DFT (LDA) gives Sc4AsTe4 [C2/m] a D(E) averaged from about 0.4 eV below to about 0.4 eV above E_F of 0.362 states/eV per atom.

DFT-r2SCAN gives palladium on the rhodium site in CrRh [P4/mmm] (1 of 16 replaced) a substitutional energy of 0.49 eV.

mBEEF gives lead on the gallium site in Sr₂ScGaO₅ [Cm] (1 of 4 replaced) a calculated max. energy gap near E_F of 2.342 eV and a calculated energy gap between occupied and unoccupied states of 0.519 eV.

r²SCAN+SOC gives a neutral gallium-site vacancy in MgV₂Ga₄ [I4/mmm] (28 atoms per supercell) a D(E) averaged from about 0.4 eV below to about 0.4 eV above E_F of 0.537 states/eV per atom.

DFT-r2SCAN gives gold on the cadmium site (next to 2 S and 2 Se) in Cd₃ZnS₃Se [Amm2] (1 of 12 replaced) a total spin moment per cell of 1 μB and a max. atomic spin moment m_s of 0.196 μB.

DFT-PBEsol predicts that sodium on the zirconium site in ZrAgZn₂ [P4/mmm] (1 of 8 replaced) has a substitutional energy of 1.66 eV.

HISS predicts that a (0001) slab of Fe₆Co [R-3m] (11.3 Å thick film) (remark: doubtful: the cells may be in different spin or electronic states, so their differences needn't come from the stated change) has a magnetic moment per atom of 2.71 Bohr magnetons per atom.

PET-OMat-S (machine-learned potential) predicts that the (110) surface of Nb2MoZn [P4/mmm] (4.6 Å film) has a surface energy per unit area of 1.94 J/m².

DFT-HSE06 gives the (100) surface of ZrCoSi [Pnma] (6.4 Å film) (remark: doubtful: it includes the strain energy of another functional's geometry) a surface energy per unit area of 2.37 J/m².

DFT-r2SCAN predicts that Si substituting for B (site 2 of 2) in InB4Sb5 [Cm] (1 in 12) has a D(E) averaged from about 0.4 eV below to about 0.4 eV above E_F of 0.178 states/eV per atom.

PET-OMat-S (machine-learned potential) predicts that W3GaAl3Ge2 [C2] has a lowest q = 0 optical phonon frequency ν_opt (minus sign if imaginary) of 60.15 cm⁻¹.

In the lab, PbI2 (R-3m) shows a band gap of 2.98 eV (film, 1 layer, scanning tunnelling spectroscopy). DFT-HSE06 predicts that a sheet of 14H-PbI2 [P3m1] (1 layer) has a calculated band-gap energy of 3.30 eV.

DFT-HSE06 predicts that a (110) slab of Y₅Te [P4/mmm] (5.4 Å thick film) has an electron work function of 3.08 eV.

HSE06+D3 gives a 2D form of ZrSn₃Se₈ [P2/m] (1-layer) an average nearest-neighbor distance ⟨d_NN⟩ of 2.695 Å, a distance between the outermost atomic planes of 3.161 Å, an a of 6.604 Å and a unit-cell edge length b of 7.630 Å.

DFT-r2SCAN gives the (11-20) surface of Cd2Hg3S2Te3 [R3m] (4.4 Å film) a calculated band-gap energy of 1.82 eV.

HSE12s gives lutetium on the yttrium site (site 2 of 2) in CaY₂ZrO₆ [R3] (1 of 8 replaced) a calculated max. energy gap near E_F of 6.498 eV and a calculated energy gap between occupied and unoccupied states of 6.498 eV.